Simulation summary

1. Ti2ZnAl (I4/mmm): mBEEF cell volume per atom 16 Å³/atom
2. Cu2CrS4 (P-42m), -1% (001) biaxial strain: r2SCAN+rVV10 length of lattice vector a 5.155 angstrom, lattice constant c 5.152 angstrom, theoretical density 3.728 g/cm^3, mean nearest-neighbour distance 2.157 angstrom, smallest first-neighbour distance of chromium 2.124 angstrom, maximum distance from Cr to its first-shell neighbors 2.124 angstrom
3. ZnTlF3 (Pm-3m): DFT-PBEsol direction-averaged optical dielectric constant 3.547, isotropically averaged refractive index n(λ → ∞) 1.883, signed birefringence (n_ε − n_ω) 0.000
4. Hf4SnPbAs6 (I-42m): DFT (r2SCAN) lowest ω_opt(Γ) (< 0 if imaginary) 34.21 cm^-1
5. Mo2RhCu (Pmmm): DFT-PBEsol density of states N(E) averaged over approximately E_F ± 0.2 eV 0.657 states/eV per atom, mean Fermi speed 4.603 10⁵ m/s, Hill-averaged shear modulus G_H 110.3 GPa, aggregate Young's modulus Y (VRH) 290.1 GPa, ħω_p (directional average) 6.603 eV, ρ_0λ averaged over transport directions 7.347 10⁻¹⁶ Ω m²
6. LaGe2TaO8 (I-4): DFT-PBEsol hole effective mass m_h* harmonically averaged over directions 1.361 mₑ, Hill-averaged shear modulus G_H 64.24 GPa, aggregate Young's modulus Y (VRH) 173.6 GPa, elastic stiffness c11 327.9 GPa, elastic stiffness c12 168.5 GPa
7. CsK4CuO2Se (P4/mmm), [001] axis strained uniaxially by -0.75%: r2SCAN+D3(BJ)-ATM (remark: without LO-TO splitting) highest-frequency Γ mode without LO–TO splitting 650 cm^-1
8. BaZrSe3 (Cmmm): DFT-PBEsol cell volume per atom 28 Å³/atom
9. ScInAl2O6 (P-3m1): SevenNet-l3i5 (machine-learned potential) elastic stiffness c44 118.5 GPa, ν_H 0.291, isotropic aggregate V_P 8.068 km s⁻¹, transverse elastic wave velocity in the polycrystal 4.383 km s⁻¹, Debye characteristic temperature from elastic data 656.4 K
10. AgCu2AuSn2 (I4mm): hybrid DFT (HSE06) bulk modulus B 85 GPa
11. Hf2RhZn (P4/mmm): DFT-PBEsol cell volume per atom 17 Å³/atom
12. K2CdSnS4 (I-42m), +0.5% (110) biaxial strain: DFT-PBEsol static dielectric constant 9
13. Cd3SnTe4 (R-3m), at the lattice parameters of Pb3SnTe4: DFT (r2SCAN) (remark: without LO-TO splitting) highest-frequency Γ mode without LO–TO splitting 108 cm^-1
14. β-NaS (P63/mmc), +2% (0001) biaxial strain: DFT-PBEsol length of lattice vector a 4.545 angstrom, lattice constant c 9.947 angstrom, theoretical density 2.055 g/cm^3, mean nearest-neighbour distance 2.532 angstrom, smallest first-neighbour distance of sulfur 2.157 angstrom, maximum distance from S to its first-shell neighbors 2.157 angstrom; vs experimental value: unstrained NaS (β, Li2O2 type, P63/mmc): density 2.05 g/cm³; unstrained NaS (P63/mmc): a = 4.494, c = 10.228 Å (X-ray rotation and powder photographs)
15. XA-type Mn2FeAl: MACE-MPA-0 (machine-learned potential) lowest ω_opt(Γ) (< 0 if imaginary) 170.3 cm^-1
16. Ba2AlTaO6 (Fm-3m): DFT-PBEsol Hill-averaged shear modulus G_H 104.6 GPa, aggregate Young's modulus Y (VRH) 261.8 GPa, elastic stiffness c11 275.0 GPa, elastic stiffness c12 126.1 GPa, elastic stiffness c44 131.4 GPa
17. SrCaGaSbO6 (I-4): DFT (r2SCAN) conduction-band effective mass 0.33 mₑ
18. W2AlC (P63/mmc), -2.25% (10-10) biaxial strain: PET-MAD-S 1.6 (machine-learned potential) lowest ω_opt(Γ) (< 0 if imaginary) 58.55 cm^-1
19. Mg2OS (Pmmn), at 6 GPa: DFT (r2SCAN) length of lattice vector a 3.438 angstrom, lattice parameter b 3.939 angstrom, lattice constant c 7.715 angstrom, theoretical density 3.073 g/cm^3, mean nearest-neighbour distance 2.110 angstrom, smallest first-neighbour distance of sulfur 2.486 angstrom
20. Sc3ZrAs2 (P-4m2), at the lattice parameters of Sc3ZrSb2: hybrid DFT (HSE06) density of states N(E) averaged over approximately E_F ± 0.2 eV 0.563 states/eV per atom
21. RbBiSeTe (R3m): MACE-MPA-0 (machine-learned potential) cell volume per atom 37 Å³/atom
22. BaMgO2 (P3121): r2SCAN+D3(BJ)-ATM (remark: without LO-TO splitting) highest-frequency Γ mode without LO–TO splitting 645 cm^-1
23. HgHfPd (P4/nmm): DFT (r2SCAN) calculated energy gap 0.0 eV
24. ordered BeSn0.5Si0.5As2 (I-4): vdW-DF-cx formation enthalpy -0.2 eV atom⁻¹
25. ZrWSi (Pnma): DFT (r2SCAN) formation enthalpy -0.7 eV atom⁻¹
26. cinnabar (HgS) (P3221), +1% biaxial strain in the (0001) plane: rev-vdW-DF2 lowest ω_opt(Γ) (< 0 if imaginary) 36.65 cm^-1
27. Na2ZnSiS2Se2 (Fmm2): DFT (r2SCAN) calculated direct band gap 2.028 eV
28. Hg2AgInSe4 (I-42m): DFT-PBEsol bulk modulus B 53 GPa
29. TiWSSe3 (P3m1): rVV10 lowest ω_opt(Γ) (< 0 if imaginary) 27.81 cm^-1
30. ordered Al0.75Ga0.25N (P-43m): DFT (r2SCAN) isotropic aggregate V_P 9.656 km s⁻¹, transverse elastic wave velocity in the polycrystal 5.587 km s⁻¹, Debye characteristic temperature from elastic data 839.1 K
31. AlIn3P2Sb2 (Cm): GW (G0W0 from HSE06) calculated energy gap 1.1 eV
32. MgCu2Sn2 (C2/m): DFT (r2SCAN) lowest ω_opt(Γ) (< 0 if imaginary) 69.50 cm^-1